When CeP5O14 (P1) is measured, the volume is 13.53 Å³/atom (diffraction). With r²SCAN+U, we obtain for triclinic CeP$_{5}$O$_{14}$ [P1] a volume of 13.7 Å³ per atom.
Calculations on tetragonal PtCu [P4/mmm] with DFT (r2SCAN) yield a volume of 13.5 Å³ per atom.
With DFT (r2SCAN), we obtain for orthorhombic Sc$_{3}$ZnN [Imma] a volume of 16.7 Å³ per atom.
With DFT (r2SCAN), we obtain for monoclinic ordered Y$_{3}$SiSe$_{0.5}$S$_{1.5}$ [C2/m] a volume of 23.1 Å³ per atom.